Simulation summary

r2SCAN predicts that the lead bismuth cadmium oxide PbBi2CdO6 [R3, #146] has an average Pb Bader charge of 2.06 e, an average Bi Bader charge of 1.92 e, an average Cd Bader charge of 1.32 e and an average O Bader charge of -1.20 e.

r2SCAN gives the calcium rhodium iridium germanide Ca2RhIrGe4 [Amm2, #38] a reflectivity at 450 nm of 40 %, a reflectivity at 550 nm of 43 %, a reflectivity at 633 nm of 46 % and a reflectivity at 650 nm of 47 %.

r2SCAN predicts that the Ga-Sn compound Ga6Sn [P4/nbm, #125] has a density of states at the Fermi level of 0.34 per eV per atom.

r2SCAN gives the sodium lithium yttrium antimonide NaLi2YSb2 [P-3m1, #164] an average QTAIM atomic volume of Na of 9.3 Å3, an average QTAIM atomic volume of Li of 3.9 Å3, an average QTAIM atomic volume of Y of 17.8 Å3 and an average QTAIM atomic volume of Sb of 51.0 Å3.

HSE06 gives Sc4CSeS2 [P2/m, #10] a theoretical band gap of 0.00 eV.

r2SCAN predicts that La4RhCu [P21/m] (remark: metallic, and in good metals electrons carry most of the heat) has a ratio of bulk modulus to shear modulus of 2.40, a longitudinal elastic wave velocity (vl) of 2.88 km/s, a shear wave velocity of 1.49 km/s, an average sound velocity of 1.67 km/s, a Debye temperature θD of 160 K and a κL,min of 0.34 W m-1 K-1.

r²SCAN+rVV10 shifted to the HSE06 gap gives the lithium cadmium indium selenide LiCdInSe3 [Cm, #8] a theoretical absorption onset energy minus bandgap of 0.12 eV, a direct-transition absorption onset at α = 10 × 10⁴ cm⁻¹ of 3.22 eV, a direct-transition absorption coefficient α(589 nm) of 0.60 per μm and a maximum theoretical PV efficiency for a 0.5-micrometer-thick absorber (direct absorption only) of 19.0 %.

r2SCAN gives the lanthanum nickel silicide La3Ni3Si7 [Amm2, #38] a real part of the dielectric function at 633 nm of -0.98 and an ε2 at 633 nm of 20.

HSE06 gives the lanthanum niobium oxide LaNbO4 [Cmc21, #36] a theoretical minimum direct band gap of 4.62 eV and a theoretical energy gap including spin-orbit interaction of 4.41 eV. In the lab, LaNbO4 (monoclinic fergusonite, C2/c) shows a band gap of 4.35 eV (powder, UV-vis diffuse reflectance).

r²SCAN+U+rVV10 predicts that the chromium iodide CrI2 [Cmc21, #36] has a principal component of the electric field gradient at the chromium site of -4.61 ×10²¹ V/m², a chromium electric field gradient (EFG) asymmetry parameter of 0.01, an abs(CQ) for Cr of 16.7 MHz and a highest-frequency Cr NQR line of 8.37 MHz.

r2SCAN predicts that the Sc-Hf compound ScHf3 [P63/mmc, #194] has a principal component of the electric field gradient at the scandium site of 1.96 ×10²¹ V/m², a scandium electric field gradient (EFG) asymmetry parameter of 0.00, an abs(CQ) for Sc of 10.4 MHz, a highest-frequency Sc NQR line of 2.23 MHz, a principal component of the electric field gradient at the hafnium site of 11.5 ×10²¹ V/m² and a hafnium electric field gradient (EFG) asymmetry parameter of 0.57.

r2SCAN predicts that RbVO2(IO3)2 [P-1, #2] has an elastic modulus c11 of 80.8 GPa, an elastic modulus c12 of 16.1 GPa, an elastic modulus c13 of 10.8 GPa, an elastic modulus c22 of 36.0 GPa, an elastic modulus c23 of 18.1 GPa and an elastic modulus c33 of 36.4 GPa.

r2SCAN predicts that fergusonite-type EuNbO4 has a bulk modulus B0 of 136 GPa.

r²SCAN+U predicts that Sr3Ni2O6 [R-3c] has a valence band edge splitting ΔEv between spin channels of 0.06 eV and a spin splitting between the conduction band edges of 0.07 eV.

HSE06 gives KVO2(IO3)2·H2O [P212121, #19] a theoretical band gap of 4.49 eV.

r²SCAN+U gives the rubidium zinc plutonium fluoride RbZnPuF6 [Imma, #74] a magnitude of ms(Pu) with SOC of 4.28 μB and a total spin moment (SOC included) of 4.86 μB per formula unit.

r²SCAN+U gives the calcium manganese iridium oxide Ca3Mn2Ir2O12 [P1, #1] a net magnetization of 0.11 μ_B/atom.

r²SCAN+rVV10 predicts that CsCu2IBrCl [P21/m] has an energy above the convex hull of 0.0 meV/atom, a cohesion energy of 3.20 eV per atom, a crystal density of 4.89 g/cc and a heat of formation with spin-orbit effects included of -0.979 eV per atom.

r2SCAN gives the Er-Cu-Cd compound ErCu4Cd [F-43m, #216] an orbital-resolved DOS at EF for Er 5d (eV⁻¹ per Er atom) of 0.69, an orbital-resolved DOS at EF for Cu 3d (eV⁻¹ per Cu atom) of 0.11 and an orbital-resolved DOS at EF for Cd 4d (eV⁻¹ per Cd atom) of 0.007.

r2SCAN gives the Y-Th-Al compound YThAl6 [P-6m2, #187] a density of states at the Fermi level of 0.17 per eV per atom.

r2SCAN gives the vanadium cobalt boride VCoB3 [Cmcm, #63] an E_form of -0.60 eV per atom.

r2SCAN predicts that the barium tungsten oxide Ba2WO5 [Pnma, #62] has a bulk modulus B0 of 90 GPa.

r2SCAN gives Ru2SiB2 [I4/mmm] (remark: metallic, and in good metals electrons carry most of the heat) a ratio of bulk modulus to shear modulus of 1.71, a longitudinal elastic wave velocity (vl) of 8.13 km/s, a shear wave velocity of 4.66 km/s, an average sound velocity of 5.18 km/s, a Debye temperature θD of 708 K and a κL,min of 2.0 W m-1 K-1.

r2SCAN predicts that ramsdellite-type TiO2 has a bulk modulus B0 of 89 GPa. When TiO2 (Pnma) is measured, the bulk modulus is 309 GPa (quasi-hydrostatic compression in a laser-heated diamond anvil cell).

r²SCAN+U predicts that the calcium iron oxide CaFe2O4 [Pmmn, #59] has an E_form of -2.15 eV per atom. Experiment gives CaFe2O4 (Pnma) a formation enthalpy of -1479.5 kJ/mol, or -2.1906 eV/atom (298 K).

r2SCAN gives Sr3Al2Si4 [C2/m] an E_form of -0.43 eV per atom.

r²SCAN+rVV10 shifted to the HSE06 gap predicts that C7H9NO [P21/c, #14] has a direct-transition absorption onset at α = 1 × 10⁴ cm⁻¹ of 4.22 eV, a theoretical absorption onset energy minus bandgap of 0.17 eV, a direct-transition absorption onset at α = 10 × 10⁴ cm⁻¹ of 4.45 eV, a direct-transition absorption coefficient α(589 nm) of 0.00 per μm and a maximum theoretical PV efficiency for a 0.5-micrometer-thick absorber (direct absorption only) of 0.0 %.

r²SCAN+U predicts that the francium tungsten fluoride Fr3WF7 [P4/mbm, #127] has a minimum tungsten–fluorine bond distance d_min of 1.96 Å and a minimum francium–fluorine bond distance d_min of 3.04 Å.

r2SCAN gives Na6HF5 [C2/m, #12] a 1s-projected electron count per H site in the occupied bands of 1.6, an occupied H 1s band center relative to the valence band maximum of -0.11 eV, a 2p-projected electron count per F site in the occupied bands of 5.8 and an occupied F 2p band center relative to the valence band maximum of -3.01 eV.

r2SCAN gives the Ca-Mg-Rh compound Ca6Mg2Rh [Fm-3m, #225] an average Mg Bader charge of -1.58 e and an average Rh Bader charge of -2.72 e.

HSE06 gives the thallium manganese chloride Tl3MnCl6 [P-1, #2] a theoretical minimum direct band gap of 0.98 eV and a theoretical energy gap including spin-orbit interaction of 0.91 eV.

r2SCAN predicts that Sr2PuHfN4 [P2/m] has an average QTAIM atomic volume of Sr of 16.6 Å3, an average QTAIM atomic volume of Pu of 16.7 Å3, an average QTAIM atomic volume of Hf of 11.5 Å3 and an average QTAIM atomic volume of N of 15.3 Å3.